Simulation summary

At the optB88-vdW level, 2Ha-TaSe2 shows an E_f of -0.8 eV/atom.
At the DFT-r2SCAN level, Rh4Ga13 (C2/m) shows an E_f of -0.4 eV/atom.
At the DFT-r2SCAN level, SrMg7Zn56O64 (Cm) shows an E_f of -1.8 eV/atom.
According to DFT-r2SCAN, WCu63 (Fm-3m) has an E_f of 0.0 eV/atom.
According to DFT-r2SCAN, CaLaCr2O6 (Pmn21) has an E_f of -2.9 eV/atom.
At the r2SCAN+rVV10 level, Ba2AuInO4 (P4/mmm) shows an E_f of -2.1 eV/atom.
At the DFT-r2SCAN level, Co4Al3Ge (R-3m) shows an E_f of -0.4 eV/atom.
At the r2SCAN+U level, SrNiF6 (R-3m) shows an E_f of -2.7 eV/atom.
At the DFT-r2SCAN level, Ti4CuGa5 (P4/mmm) shows an E_f of -0.4 eV/atom.
Experiment gives AgI (F-43m) a formation enthalpy of -0.3233 eV/atom (zinc blende (γ)). At the r2SCAN+rVV10 level, gamma-AgI shows an E_f of -0.2 eV/atom.
According to HSE06+D3, AgCd2AlTe4 (I-42m) has an E_f of -0.4 eV/atom.
Experiment gives TaS2 (P63/mmc) a formation enthalpy of -354 kJ/mol (powder, Kubaschewski's thermochemical tables). At the r2SCAN+D4 level, 2H-TaS2 (P63/mmc) shows an E_f of -1.2 eV/atom.
At the r2SCAN+rVV10 level, K4HfS4 (P42/nmc) shows an E_f of -1.6 eV/atom.
At the r2SCAN+rVV10 level, ordered ZnTe0.2Se0.8 (I-4) shows an E_f of -0.8 eV/atom.
At the DFT-r2SCAN level, RuAs (Pnma) shows an E_f of -0.3 eV/atom.
According to r2SCAN+rVV10, ScSb3Te6 (R-3m) has an E_f of -0.4 eV/atom.